At the GGA-PBE level, ZrSi3C2Ge2 (space group P3m1) shows a lattice constant a of 3.224 Å, a lattice constant c of 13.62 Å, a density of 4.669 g/cm³ and a mean distance to the nearest neighbour of 2.123 Å.
At the PET-OMat-S (machine-learned potential) level, AgZnN (space group P63/mmc) (remark: without LO-TO splitting) shows a highest zone-center phonon of 451 cm⁻¹.
At the GGA-PBE level, metallic silver (Ag) (space group Fm-3m) shows a volume of 17.8 Å³ per atom. In the lab, it shows a volume of 17.06 Å³/atom (diffraction).
At the LDA level, NbSnSe2Te2 (space group P2/m) shows a computed band gap of 0.00 eV.
At the PBE+D3(BJ) level, orthorhombic calcium dibromide shows a lowest optical phonon at the zone centre (negative if imaginary) of 46.22 cm⁻¹, a mean electronic relative permittivity of 3.267 and a long-wavelength refractive index (mean over directions) of 1.807.
At the GGA-PBE level, LaTiO2Te (space group P4/mmm) shows a density of 6.081 g/cm³, a mean distance to the nearest neighbour of 2.389 Å, a lattice constant a of 4.191 Å, a lattice constant c of 5.384 Å and a mean distance from the Te site to its 2 nearest neighbours of 2.692 Å.
At the r²SCAN level, Sn2CGe (space group P-4m2) (at 3 GPa) shows a volume of 21.1 Å³ per atom.
At the PBE+D3(BJ) level, WMo2S6 (space group P3m1) (uniaxially strained by +2% along [11-20], zero transverse strain) (remark: doubtful) shows an electron effective mass of 0.67 electron masses.